Compound; Symmetry; System; Theory; Remark; Result; experimental value
La2Mn2O3Se2; I4/mmm; spins ferromagnetic; DFT (PBE); -; "DOS within ~0.2 eV of EF 0.247 states/eV per atom; spin polarization near the Fermi level 36.56 %; largest on-site spin moment 4.225 μ_B"; La2Mn2O3Se2 (I4/mmm): ordered moment = 4.147 μB (for Mn, 6 K, neutron powder diffraction)
TiHfN₂; P6̄m2; -; DFT-LDA; -; DOS within ~0.2 eV of EF 0.264 states/eV per atom; -
Au3Bi3In2Sn; P3m1; +3% biaxial strain in the (0001) plane; revPBE; -; DOS within ~0.2 eV of EF 0.465 states/eV per atom; -
β-brass (ZnCu); Pm3̄m; (110) plane strained biaxially by -2.4%; r2SCAN meta-GGA; -; "DOS within ~0.2 eV of EF 0.230 states/eV per atom; Fermi-surface average of vF 13.62 10⁵ m/s; energy difference ΔE with respect to the unstrained lattice 11.94 meV per atom; ⟨σ∥⟩ (tension positive) -7.176 GPa"; -
Ga₂NI; P6̄m2; constrained to the Ga₂NBr lattice; rVV10; -; DOS within ~0.2 eV of EF 0.200 states/eV per atom; -
TiSi; Cmmm; at 5 GPa; DFT (PBE); -; DOS within ~0.2 eV of EF 0.535 states/eV per atom; -
NbMoSe₄; P6̄m2; -; PBEsol+SOC; -; DOS within ~0.2 eV of EF 0.465 states/eV per atom; -
SnGaCu₆; Pmm2; under biaxial strain of +1.6% in the (001) plane, other dimensions fixed; WC; doubtful: the k-mesh, or the interpolation on it, may be too coarse; DOS within ~0.2 eV of EF 0.295 states/eV per atom; -